We ran MACE-MPA-0 (machine-learned potential) on B2 RuAl (Pm-3m) (biaxially strained by +1.2% in the (001) plane) (remark: without LO-TO splitting) and found that its highest optical phonon frequency at Γ is 276 cm⁻¹.
We ran PET-MAD-S 1.6 (machine-learned potential) on trigonal C1 Ge7 (P3m1) (remark: without LO-TO splitting) and found that its highest optical phonon frequency at Γ is 622 cm⁻¹.
We ran DFT-PBE on cubic SrTiO3 (Pm-3m) (-3.6% biaxial strain in the (110) plane, other dimensions held) (remark: without LO-TO splitting) and found that its highest optical phonon frequency at Γ is 616 cm⁻¹. In the lab, unstrained SrTiO3 (cubic perovskite, Pm-3m) shows a highest zone-centre phonon of 544 cm⁻¹ (single crystal, 300 K, infrared ellipsometry).
We ran optB88-vdW on cubic Au3 Zn1 (Pm-3m) (remark: without LO-TO splitting) and found that its highest optical phonon frequency at Γ is 166 cm⁻¹.
When monoclinic Ga1 In1 S6 Sc2 (Cm) is calculated with DFT (LDA) (remark: without LO-TO splitting), the highest optical phonon frequency at Γ is 416 cm⁻¹.
When L10 FePd is calculated with DFT-PBEsol (remark: without LO-TO splitting), the highest optical phonon frequency at Γ is 250 cm⁻¹.
We ran PET-OMAD-S (machine-learned potential) on tetragonal Bi2 Ge1 Te4 (I-4m2) (remark: without LO-TO splitting) and found that its highest optical phonon frequency at Γ is 110 cm⁻¹. Measurements on Bi2 Ge1 Te4 (R-3m) find a highest zone-centre phonon of 152 cm⁻¹ (single crystal, 300 K, Raman scattering).
We ran rigid-ion Morse (force field) on orthorhombic O6 Sn1 Sr2 Zr1 (Amm2) (remark: doubtful; without LO-TO splitting) and found that its highest optical phonon frequency at Γ is 918 cm⁻¹.
We ran SevenNet-l3i5 (machine-learned potential) on orthorhombic Hf1 Si2 (Immm) (remark: doubtful: it relaxed to a cell whose proportions differ from the given one's by over 8%; without LO-TO splitting) and found that its highest optical phonon frequency at Γ is 391 cm⁻¹.
We ran MACE-MPA-0 (machine-learned potential) on hexagonal P1 Ta1 (P6₃/mmc) (remark: without LO-TO splitting) and found that its highest optical phonon frequency at Γ is 378 cm⁻¹. In experiments on P1 Ta1 (I41md), the highest zone-centre phonon is 411 cm⁻¹ (single crystal, Raman at room temperature).
We ran MACE-MPA-0 (machine-learned potential) on RuO2 (P42/mnm) (remark: without LO-TO splitting) and found that its highest optical phonon frequency at Γ is 572 cm⁻¹. As measured, it has a highest zone-centre phonon of 715 cm⁻¹ (rutile, B2g, highest of Raman-active modes only, Raman scattering).
We ran PET-OMat-S (machine-learned potential) on orthorhombic Mn1 Ni5 Pt1 Ru1 (Immm) (remark: without LO-TO splitting) and found that its highest optical phonon frequency at Γ is 257 cm⁻¹.